Simulation summary

We ran PBE+D3 on orthorhombic magnesium germanium nitride (+1% (100) biaxial strain) and found that its strain-induced change in total energy is 2.083 meV atom⁻¹ and its mean biaxial stress (tension positive) is 2.626 GPa.

We ran LDA on calcite-type indium borate (space group R3̄c) and found that its direction-averaged hole mass m_h (harmonic mean) is 1.518 m0.

When trigonal Mo₄S₃Se₃Te₂ (space group P3m1) (+1.6% (0001) biaxial strain) is calculated with r2SCAN (remark: doubtful: the gap is so narrow that the bands may be crossed or inverted), the calculated min. direct gap is 0.425 eV.

We ran PET-MAD-S 1.6 (machine-learned potential) on trigonal K₂Pb₂PSb (space group P3m1) and found that its lowest optical phonon frequency at Γ (imaginary shown as negative) is 35.26 cm⁻¹.

When ScInN2 (space group P4/mmm) is calculated with PBE (remark: doubtful), the direction-averaged hole mass m_h (harmonic mean) is 0.525 m0.

We ran MACE-MPA-0 (machine-learned potential) on Ba2SbNbO6 (space group P4/mmm) (remark: without LO-TO splitting) and found that its ω_max(Γ) is 578 cm⁻¹.

We ran PBE+D3(BJ) on a 2D sheet of BiSbSe₂Te and found that its electron affinity is 4.7 eV.

When a sheet of BiAsN2F2 is calculated with PBEsol, the unit cell dimension a is 5.149 Å, the average nearest-neighbor distance is 1.821 Å and the geometric thickness (center to center of the outermost atoms) is 4.678 Å.

When orthorhombic copper antimony disulfide (space group Pnma) is calculated with GLLB-SC, the calculated band gap is 1.6 eV. As measured, it has a band gap of 1.4 eV (powder, diffuse reflectance).

We ran PBE+D3(BJ) on trigonal HfTaS₃Se (space group P3m1) (uniaxial strain ∥ [11̄00]: -1.5%) and found that its avg. transverse strain ε_T is 0.261 %.

When monoclinic Mn₅Ga₃Al₂ (space group C2/m) is calculated with r2SCAN (remark: doubtful: it includes the strain energy of another functional's geometry), the formation energy per atom is -0.3 eV per atom.

When a 2D sheet of InGaSe₂ (keeping the InGaS₂ lattice) is calculated with HSE06@PBE, the calculated min. direct gap is 2.603 eV.

When tetragonal Sr₂RuNbO₆ (space group P4/mmm) is calculated with PBEsol, the formation energy per atom is -2.5 eV per atom.

We ran PBEsol on AuBe (space group R-3m) and found that its crystal density is 12.79 g/cm^3, its unit cell dimension a is 2.864 Å, its lattice constant c is 11.29 Å and its shortest Au–X distance (X any atom) is 2.505 Å.

We ran optB88-vdW on trigonal germanium diselenide (space group P3̄m1) (remark: without LO-TO splitting) and found that its ω_max(Γ) is 257 cm⁻¹.

We ran r2SCAN on orthorhombic PtPdSi₂ (space group Pmn2₁) (uniaxial strain ∥ [100]: -4.5%) and found that its average DOS within approximately ±0.2 eV of the Fermi level is 0.266 states/eV per atom, its strain-induced change in total energy is 10.53 meV atom⁻¹ and its uniaxial tensile stress (negative in compression) is -4.888 GPa.

When orthorhombic KLaCrO₃ (space group Imm2) (keeping the KYCrO₃ lattice) is calculated with r2SCAN, the average DOS within approximately ±0.2 eV of the Fermi level is 0.277 states/eV per atom, the DOS spin polarization near E_F is 35.13 % and the maximum local spin moment is 2.395 Bohr magnetons.

We ran PBEsol on orthorhombic RuNi₃Si₈ (space group Cmmm) and found that its V/N is 13 Å^3/atom.

We ran GLLB-SC on TaNb2VO10 (space group Pm) (at 12 GPa) and found that its direction-averaged hole mass m_h (harmonic mean) is 2.664 m0.

When cubic Ti₃SiGe₄ (space group P4̄3m) is calculated with PBEsol, the formation energy per atom is 0.5 eV per atom.

We ran PBEsol on Mg2SeTe (space group R3m) (remark: without LO-TO splitting) and found that its ω_max(Γ) is 297 cm⁻¹.

We ran revPBE on cubic thallium lead iodide (space group Pm3̄m) and found that its lowest optical phonon frequency at Γ (imaginary shown as negative) is -35.06 cm⁻¹.

We ran MACE-MPA-0 (machine-learned potential) on rhombohedral BiAlO₃ (space group R3m) (+1.2% (0001) biaxial strain) and found that its V/N is 12 Å^3/atom.

When tetragonal In₃GaN₂As₂ (space group P4̄m2) (+2% biaxial strain parallel to (100), zero out-of-plane strain) is calculated with MACE-MPA-0 (machine-learned potential), the strain-induced change in total energy is 8.141 meV atom⁻¹ and the mean biaxial stress (tension positive) is 3.054 GPa.